Calculated properties

tetragonal HfSe (hafnium selenide) [I4$_1$md, No. 109] was studied in HSE12, where its computed E$_{gap}$ equals 0.25 eV.
CaFe2Si2 [I4/mmm] was studied in HSE06 hybrid DFT, where its computed E$_{gap}$ equals 0.00 eV.
In experiments on Li2CO3 (C2/c), the optical gap is 7.5 eV (roughly, between 7.1 and 7.6 eV by the onset's assumed shape, at 295 K, by reflection electron energy loss spectroscopy). Within DFT (PBEsol), hexagonal Li$_2$CO$_3$ [P6$_3$/mmc, No. 194] is found to have a computed E$_{gap}$ of 3.94 eV.
Within HSE06 hybrid DFT, hexagonal HfNi$_6$Ge$_6$ (hafnium nickel germanide) [P6/mmm, No. 191] is found to have a computed E$_{gap}$ of 0.00 eV.
Within HSE12, orthorhombic Ag$_3$CuIn intermetallic [Pnma, No. 62] is found to have a computed E$_{gap}$ of 0.00 eV.
The (11-20) surface plane of hexagonal V$_4$C$_2$PS [P-6m2, No. 187] (film 6.1 angstroms in thickness) was studied in HSE06 hybrid DFT, where its computed E$_{gap}$ equals 0.00 eV.
hexagonal Ca$_3$STe$_2$ [P6$_3$/mmc, No. 194] was studied in sX-LDA, where its computed E$_{gap}$ equals 2.07 eV.
rhombohedral ScLuC$_3$N$_6$ [R3, No. 146] was studied in HSE06 hybrid DFT, where its computed E$_{gap}$ equals 4.57 eV.